Computed values

crystal, symmetry, case, method, result, experimental value
monoclinic In2GeSiO7, No. 8, "(100) plane strained biaxially by +1.5%, remaining dimensions unchanged", DFT-PBE, theoretical band gap 2.0 eV, -
iridium, -, -, PET-MAD-S 1.6 (machine-learned potential), incompressibility 273 GPa, bulk modulus 358 GPa (fcc)
tetragonal Ca2ZnN2, No. 139, -1.2% [110] uniaxial strain, DFT-PBE, softest optical mode frequency at q = 0 (negative if unstable) 151.4 cm-1, -
CdZn2Sc2O6, R3m, -, DFT-r2SCAN, directionally averaged hole effective mass (harmonic mean) 1.161 m0, -
cubic Ca6SnPbO2, No. 225, -, PBE0, theoretical minimum direct band gap 1.020 eV, -
orthorhombic Al3GaP2As2, No. 42, -, HSE06@PBE, theoretical minimum direct band gap 2.155 eV, -
hexagonal Sc6FeSb2, No. 189, biaxially strained by -3% in the (0001) plane, PET-OMAD-S (machine-learned potential), cell volume per atom 21 Å³ per atom, unstrained Sc6FeSb2 (P-62m): volume 21.81 Å³/atom (diffraction)
trigonal TiTaWCo9, No. 156, -1.2% [0001] uniaxial strain, DFT-r2SCAN, mean lateral strain ε_lat 0.259 %, -
P2O3, P-3m1, at 3 GPa, DFT-PBEsol, electronic DOS in a window of about ±0.2 eV centered on the Fermi energy 0.140 states/eV per atom, -
chalcopyrite CuGaSe2, I-42d, -, DFT-r2SCAN, theoretical band gap 0.6 eV, band gap 1.7 eV (chalcopyrite)
α-nickel monosulfide, No. 194, biaxially strained by +2.4% in the (0001) plane, DFT-PBE, cell volume per atom 14 Å³ per atom, unstrained NiS (P63/mmc): volume 13.60 Å³/atom (diffraction)
rhombohedral Sc3Al2GaN6, No. 146, -, PET-OMAD-S (machine-learned potential), cell volume per atom 12 Å³ per atom, -